Simulation summary

According to r²SCAN, Zr2GeO6 (P321) has a formation energy from the elements of -3.06 eV/atom.
At the HSE level, Pb3TiO5 (P2_1) shows a volume per atom of 18.9 Å^3/atom.
According to HSE, LiMgGeO2(BO3) (Pbam) has a calculated energy gap of 5.70 eV.
When HgF2 (Fm-3m) is measured, the volume is 14.17 Å³/atom (diffraction). According to r²SCAN, HgF2 (Fm-3m) has a volume per atom of 14.2 Å^3/atom.
According to r2SCAN+rVV10, CaScInTeSe6 (C2) has a bulk modulus K of 37 GPa.
At the r²SCAN level, Co28Al (I-43m) shows a G of 69 GPa and an E of 187 GPa.
According to r2SCAN+U, LiNd3CuHf(SO4)4(TeO3)4 (P1) has a volume per atom of 13.7 Å^3/atom.
At the r²SCAN level, Na2LaAcO2N2H2 (C2/m) shows a formation energy from the elements of -1.55 eV/atom.
At the r2SCAN+rVV10 level, MgInSbTe (Pca2_1) shows a magnetic moment per atom of 0.00 μB per atom.
At the r²SCAN level, Ba4Nb9HO16 (Cmmm) shows a specific surface energy of the easiest face in its most favourable termination of 0.44 J/m^2.
According to r²SCAN, the Ni6GeP2(11-22) surface (P-62c) (without spin polarization) has a surface energy σ of 1.22 J/m^2.
At the r²SCAN level, Pt2SnTe3 (C2/m) shows a formation energy from the elements of -0.40 eV/atom.
According to r²SCAN, Co2Ni13 (P-1) has a formation energy from the elements of 0.00 eV/atom.
According to r²SCAN, Ti6C5Sb (P-3m1) has a volume per atom of 11.7 Å^3/atom.
At the band alignment (HSE06, as a correction to r2SCAN+U) level, the CaNdNiTaO6(010) surface (Pc) (against: GaAs) (remark: 4f levels left out) shows a HSE06 CBO vs. GaAs of 1.80 eV, a HSE06 VBO for holes coming from GaAs of 1.96 eV and a limiting band-offset barrier for carriers from GaAs at the most stable face (HSE06) of 1.80 eV.
At the r2SCAN+U level, Mg7FeSi4O16 (P-1) shows a G of 80 GPa and an E of 199 GPa.
According to r²SCAN, Hf5TaN6 (C2/m) has a volume per atom of 11.4 Å^3/atom.
According to r²SCAN, the (110) surface of LaPt4In (F-43m) has a surface energy σ of 1.19 J/m^2.
At the r²SCAN level, Ca2WH6 (R-3m) shows a volume per atom of 11.4 Å^3/atom.
Experimentally, NaSbTe2 (cubic, Fm-3m) has a density of 5.24 g/cm³ (calculated from lattice parameters; quenched, metastable). At the r2SCAN+rVV10 level, NaSbTe2 (C2/c) shows a density of 5.14 g cm⁻³, an E_hull (compound itself excluded from the hull) of 7 meV atom⁻¹ and a cohesive energy of the solid of 2.76 eV/atom.
According to r²SCAN, Mn4BAs2 (I4/mcm) has a bulk modulus K of 46 GPa.
According to r2SCAN0, Sr15Cu(O2)16 (C2/m) has a formation energy from the elements of -1.95 eV/atom.
At the r²SCAN level, the NiCuSb2(10-13) surface (P-3m1) (without spin polarization) shows a work function of 4.46 eV.
According to r²SCAN, the Sc3Ni7B2(10-14) surface (R-3m) (without spin polarization) has a work function of 3.75 eV.
According to r²SCAN, the (0001) surface of Hf3Sn2N2 (R-3m) (slab: large) has a H adsorption energy (r2SCAN) of 0.13 eV.
At the r2SCAN+rVV10 level, the rock-salt CrN(211) surface (remark: may be polar) shows a surface energy σ of 3.47 J/m^2.
At the r²SCAN level, the MgAl4SiAs6(107) surface (I-42d) shows a surface energy σ of 0.87 J/m^2.
According to r²SCAN, LiCuTa2S4 (P2_1/m) has a magnetic moment per atom of 0.00 μB per atom.
According to r²SCAN, Gd3Al5O12 (Ia-3d) has a formation energy from the elements of -3.52 eV/atom.
At the r²SCAN level, Fe2Ni3Al (Cmcm) shows a calculated energy gap of 0.00 eV.
Measurements on AgSbO3 (phase not stated) find a band gap of 2.58 eV. At the SCAN level, AgSbO3 (C2/m) shows a calculated energy gap of 0.45 eV.
According to r2SCAN+rVV10, CaTi3Sb4 (Fmmm) has a density of 6.24 g cm⁻³, a cohesive energy of the solid of 4.25 eV/atom and a density of states at the Fermi level of 0.348 per eV per atom.